- LiNbOsPb [#216]: MS2 cell volume per atom 16.2 Å^3/atom
- KBrI2 [P63/mmc]: r²SCAN cell volume per atom 58.2 Å^3/atom
- YSi2TaSe8 [I-4m2]: PBEsol cell volume per atom 24.6 Å^3/atom
- Zr2Co2Ag [#71]: EAM (force field) (remark: doubtful: it relaxed to a cell whose proportions differ from the given one's by over 8%) cell volume per atom 16.8 Å^3/atom
- MgBeO2 [Cm]: PBEsol cell volume per atom 9.2 Å^3/atom
- MgCd4SeTe4 [#44]: LDA cell volume per atom 32.1 Å^3/atom
- Sr3PbO4 [#38], biaxial ε∥ = +1.5%, (100) plane: r²SCAN cell volume per atom 17.8 Å^3/atom
- Sc3As2S [#164]: HSE12 cell volume per atom 19.4 Å^3/atom
- ZnCd4SSeTe3 [Cm]: MACE-MPA-0 (machine-learned potential) cell volume per atom 31.4 Å^3/atom
- TiMoCAs [#187]: HSE06 cell volume per atom 12.9 Å^3/atom
- BeHgMnSe3 [#44]: HSE06 (remark: not the ground state) cell volume per atom 23.8 Å^3/atom
- MgSc2In [#63]: r²SCAN cell volume per atom 22.4 Å^3/atom
- SrZnC2O6 [#148]: PBEsol cell volume per atom 11.5 Å^3/atom
- α-plumbous oxide, +1.6% axial strain in the [100] direction: r²SCAN+rVV10 cell volume per atom 19.8 Å^3/atom [experimental value: unstrained PbO (P4/nmm): volume 19.84 Å³/atom (diffraction)]
- Li2TlAs [#225]: LDA cell volume per atom 17.4 Å^3/atom
- Sc2SnGeO7 [#8]: rigid-ion Morse (force field) (remark: doubtful: it relaxed to a cell whose proportions differ from the given one's by over 8%) cell volume per atom 13.9 Å^3/atom
- In4As2NP [#8], +3% axial strain in the [001] direction: r²SCAN cell volume per atom 24.4 Å^3/atom
- CV2 [#164]: r²SCAN cell volume per atom 10.8 Å^3/atom [experimental value: CV2 (Pbcn): volume 10.99 Å³/atom (diffraction)]
- Ca2Al3SnGe4 [#8]: r²SCAN cell volume per atom 22.7 Å^3/atom
- Ba2Pt2SnSbGe4 [#38]: HSE03+SOC cell volume per atom 23.4 Å^3/atom
- Sc2CoAg [#123], at p = 6 GPa: PBEsol cell volume per atom 16.1 Å^3/atom
- Al3NP2 [#186]: BLYP cell volume per atom 18.1 Å^3/atom
- rutile germanium oxide: PBEsol+U cell volume per atom 9.4 Å^3/atom [experimental value: volume 9.20 Å³/atom (diffraction)]
- TePCl [#156]: HSE06+D3 cell volume per atom 24.6 Å^3/atom
- ZnHg3S4 [#160]: r²SCAN cell volume per atom 24.3 Å^3/atom
- Cs2ScAlTe4 [#5], biaxial ε∥ = +2%, (001) plane: r²SCAN cell volume per atom 45.3 Å^3/atom
- LaYO2 [#166]: GAM cell volume per atom 21.4 Å^3/atom
- SrCa3S4 [#123], -0.75% axial strain in the [110] direction: vdW-DF2 cell volume per atom 25.8 Å^3/atom
- YAgTiS4 [#74]: r²SCAN cell volume per atom 22.1 Å^3/atom
- B2Ga2Al3P7 [R3m]: PET-OMat-S (machine-learned potential) cell volume per atom 18.2 Å^3/atom
- CdAlInS4 [I-4]: N12-SX cell volume per atom 24.9 Å^3/atom
- ZrIr2In [#123]: vdW-DF2 cell volume per atom 18.9 Å^3/atom